Simulation summary

Q: What does r2SCAN give for Pd<sub>2</sub>GaSi [Fm-3m, cubic]?
A: The formation enthalpy is -0.38 eV per atom.

Q: What does r2SCAN give for cubic distrontium silicide?
A: The formation enthalpy is -0.46 eV per atom.
Measurements on Sr2Si (Pnma) find a formation enthalpy of -119.1 kJ/mol (powder, 298 K, Knudsen effusion mass spectrometry and weight loss).